DFT results

When AlBiBrS4Sb in #8 (-2.4% biaxial strain in the (001) plane, other dimensions held) is calculated with MACE-MPA-0+D3(BJ) (machine-learned potential) (remark: without LO-TO splitting), the highest zone-center phonon is 354 cm⁻¹.

When FeB4 in Immm is calculated with DFT-PBEsol (remark: without LO-TO splitting), the highest zone-center phonon is 977 cm⁻¹.

We ran DFT-r2SCAN on AuCl4Li3 in #160 (remark: without LO-TO splitting) and found that its highest zone-center phonon is 430 cm⁻¹.

We ran DFT-r2SCAN on Ba3MgO in Pm-3m (+1% biaxial strain in the (001) plane) (remark: without LO-TO splitting) and found that its highest zone-center phonon is 150 cm⁻¹.

When MgAgAl4 in C2/m (+1.6% biaxial strain in the (001) plane) is calculated with PET-OMat-S (machine-learned potential) (remark: without LO-TO splitting), the highest zone-center phonon is 305 cm⁻¹.

When S2Se4Zr3 in #146 (at 1.5 GPa) is calculated with HSE06+D3 (remark: without LO-TO splitting), the highest zone-center phonon is 319 cm⁻¹.

We ran DFT-PBEsol on La2AsTe in P4/mmm (remark: without LO-TO splitting) and found that its highest zone-center phonon is 178 cm⁻¹.

When SrCa2Zn3 in P4/mmm is calculated with DFT-HSE06 (remark: without LO-TO splitting), the highest zone-center phonon is 169 cm⁻¹.

When Ni4PdPt3 in #139 is calculated with DFT-PBEsol (remark: without LO-TO splitting), the highest zone-center phonon is 269 cm⁻¹.

We ran PET-OMAD-S+D3(BJ) (machine-learned potential) on ordered Ga0.2Al0.8P in #82 (remark: without LO-TO splitting) and found that its highest zone-center phonon is 446 cm⁻¹.

We ran DFT-PBEsol on BNb2P in #194 (remark: without LO-TO splitting) and found that its highest zone-center phonon is 626 cm⁻¹.

We ran DFT-HSE06 on Au2In3Sn in #115 (remark: without LO-TO splitting) and found that its highest zone-center phonon is 143 cm⁻¹.

We ran HSE12s on AlB2-type ScZn2 (remark: without LO-TO splitting) and found that its highest zone-center phonon is 213 cm⁻¹.

We ran DFT-r2SCAN on Ga2In4P3Sb3 in #25 (remark: without LO-TO splitting) and found that its highest zone-center phonon is 314 cm⁻¹.

When Ba2KO6Re in #225 is calculated with vdW-DF-cx (remark: without LO-TO splitting), the highest zone-center phonon is 850 cm⁻¹.

When AlPS4 (aluminum thiophosphate) in #82 is calculated with PET-OMAD-S (machine-learned potential) (remark: without LO-TO splitting), the highest zone-center phonon is 538 cm⁻¹.

When La2Mn2O3Se2 in I4/mmm is calculated with DFT-PBEsol (remark: without LO-TO splitting), the highest zone-center phonon is 448 cm⁻¹.

We ran EAM (force field) on AgTi2 in #139 (+1% uniaxial strain along [100]) (remark: without LO-TO splitting) and found that its highest zone-center phonon is 242 cm⁻¹.

We ran DFT-PBEsol on CrLa2MoO8 in #5 (+3% uniaxial strain along [001], other dimensions held) (remark: without LO-TO splitting) and found that its highest zone-center phonon is 816 cm⁻¹.

We ran GAM on AuNiRh4 in #123 (remark: without LO-TO splitting) and found that its highest zone-center phonon is 247 cm⁻¹.

Measurements on Al4C3 (R-3m) find a highest zone-centre phonon of 864 cm⁻¹ (the highest of six Raman-active modes, at room temperature, by Raman spectroscopy, on a powder). When rhombohedral aluminum carbide is calculated with DFT-r2SCAN (remark: without LO-TO splitting), the highest zone-center phonon is 886 cm⁻¹.

When CrMo3V4 in #69 is calculated with DFT-PBEsol (remark: without LO-TO splitting), the highest zone-center phonon is 315 cm⁻¹.

When Al2As2GaInSb2 in #8 (+2.4% uniaxial strain along [010]) is calculated with DFT-HSE06 (remark: without LO-TO splitting), the highest zone-center phonon is 339 cm⁻¹.

When BBiCa3O3 in #194 (on the lattice of Ca3BSbO3) is calculated with r2SCAN+D4 (remark: without LO-TO splitting), the highest zone-center phonon is 1282 cm⁻¹.

We ran DFT-PBEsol on La4O in #221 (remark: without LO-TO splitting) and found that its highest zone-center phonon is 284 cm⁻¹.

When AlCTa2 in #160 (on the lattice of Ta2InC) is calculated with PET-OMat-S (machine-learned potential) (remark: without LO-TO splitting), the highest zone-center phonon is 612 cm⁻¹.

When PSSc in #129 is calculated with DFT-r2SCAN (remark: without LO-TO splitting), the highest zone-center phonon is 323 cm⁻¹.

When Ba2CaTe3 in P-3m1 is calculated with PET-OMat-S (machine-learned potential) (remark: without LO-TO splitting), the highest zone-center phonon is 176 cm⁻¹.

We ran DFT-HSE06 on VPd7 in I4/mmm (-1% uniaxial strain along [110]) (remark: without LO-TO splitting) and found that its highest zone-center phonon is 239 cm⁻¹.

When ordered BiTe0.5S0.5 in #160 is calculated with DFT (LDA) (remark: without LO-TO splitting), the highest zone-center phonon is 161 cm⁻¹.

When Mo3Ta2Ti in #123 is calculated with DFT-PBEsol (remark: without LO-TO splitting), the highest zone-center phonon is 273 cm⁻¹.

When AsGa2In3P4 in #44 (-1.5% biaxial strain in the (001) plane, other dimensions held) is calculated with DFT-r2SCAN (remark: without LO-TO splitting), the highest zone-center phonon is 365 cm⁻¹.